HgCr2O4 in I41/amd by DFT-PBEsol → maximum local spin moment 2.321 Bohr magnetons [experimental value: HgCr2O4 (Fd-3m): ordered moment 1.74 μB (for Cr, assuming a single magnetic phase, at a low temperature, by neutron diffraction, on a polycrystal)]
Mg$_5$ZnSe$_4$Te$_2$ in P3m1 by mBJ → computed minimum direct band gap 2.041 eV
MoWSSe$_3$ in P2$_1$/m, under 1.5 GPa pressure by r2SCAN+D3(BJ) → direction-averaged hole mass m$_h$ (harmonic mean) 0.795 m0
Heusler AlVNi$_2$ by PBEsol+DMFT → maximum dynamically screened moment of a d shell in the paramagnetic state 0.484 Bohr magnetons, largest instantaneous d-shell magnetic moment 1.947 Bohr magnetons, mass enhancement m*/m 1.454